Calculated properties

Within PBEsol, Ni2AuZn (Cmmm) (remark: without LO-TO splitting) is found to have a highest-frequency Γ mode without LO–TO splitting of 267 1/cm. monoclinic Br2OSn2 (C2/m) was studied in r²SCAN+rVV10 (remark: without LO-TO splitting), where its highest-frequency Γ mode without LO–TO splitting equals 612 1/cm. Within PBEsol, rhombohedral CuS2Y (R-3m) (remark: without LO-TO splitting) is found to have a highest-frequency Γ mode without LO–TO splitting of 431 1/cm. orthorhombic cobalt monosilicide (CoSi) (Immm) was studied in PBEsol (remark: without LO-TO splitting), where its highest-frequency Γ mode without LO–TO splitting equals 521 1/cm. When CoSi (P213) is measured, the highest zone-centre phonon is 420 cm⁻¹ (single crystal, infrared reflectivity). Within CHGNet 0.3.0 (machine-learned potential), orthorhombic Cr2Mn (Cmcm) (biaxially strained by +1.6% in the (010) plane) (remark: without LO-TO splitting) is found to have a highest-frequency Γ mode without LO–TO splitting of 200 1/cm. Hf2PtS5Se (P3m1) (+1% uniaxial strain along [1-100]) was studied in rVV10 (remark: without LO-TO splitting), where its highest-frequency Γ mode without LO–TO splitting equals 317 1/cm. Within PET-OMAD-S+D3(BJ) (machine-learned potential), BiSbSTe2 (Cm) (-1% uniaxial strain along [010]) (remark: without LO-TO splitting) is found to have a highest-frequency Γ mode without LO–TO splitting of 224 1/cm. Y2Rh3Cu (R-3m) was studied in PBEsol (remark: without LO-TO splitting), where its highest-frequency Γ mode without LO–TO splitting equals 287 1/cm. tetragonal CaMgSe2 (P4/mmm) was studied in MACE-MPA-0 (machine-learned potential) (remark: without LO-TO splitting), where its highest-frequency Γ mode without LO–TO splitting equals 217 1/cm. Within r²SCAN, orthorhombic BIn2Ir2 (Immm) (at a pressure of 3 GPa) (remark: without LO-TO splitting) is found to have a highest-frequency Γ mode without LO–TO splitting of 627 1/cm. Ga2GeS (I-42d) (at 4 GPa) was studied in r²SCAN (remark: without LO-TO splitting), where its highest-frequency Γ mode without LO–TO splitting equals 315 1/cm. orthorhombic Ag2Cs2Te4Ti (C222) was studied in MACE-MPA-0 (machine-learned potential) (remark: without LO-TO splitting), where its highest-frequency Γ mode without LO–TO splitting equals 251 1/cm. rhombohedral boron nitride was studied in r²SCAN+rVV10 (remark: without LO-TO splitting), where its highest-frequency Γ mode without LO–TO splitting equals 1364 1/cm. In experiments on it, the highest zone-centre phonon is 1366 cm⁻¹ (rhombohedral, ABC stacking, powder, Raman spectroscopy). Within LDA, rhombohedral Ag2Cl6PbSr (R-3) (remark: without LO-TO splitting) is found to have a highest-frequency Γ mode without LO–TO splitting of 249 1/cm. Within HSE06, monoclinic GaInS2Se (Cm) (ε_biax = +2.25% in the (001) plane, all other strains zero) (remark: without LO-TO splitting) is found to have a highest-frequency Γ mode without LO–TO splitting of 324 1/cm. Zn2SnSiO6 (R3) was studied in r²SCAN (remark: without LO-TO splitting), where its highest-frequency Γ mode without LO–TO splitting equals 773 1/cm.